DFT results

* Pt2 Si3 (P63/mmc), (0001) surface, 12.1 Å slab: optB88-vdW electron work function 4.51 eV
* ordered InSe0.5S0.5 (Pmn21), (1 0 0) surface, 4.0 Å slab: DFT (LDA) electron affinity 4.55 eV
* rutile GeO2 (P42/mnm), (101) surface, 7.2 Å film: HSE06@PBE calculated direct band gap 2.847 eV [lab value: bulk GeO2 (rutile, P42/mnm): band gap 4.68 eV (10 K, optical absorption)]
* cinnabar-type HgTe, (10-10) surface, 15.1 Å slab: PBE+D3(BJ) ionisation energy 5.12 eV [lab value: HgTe (F-43m): ionisation energy 5.5 eV (photoelectric threshold)]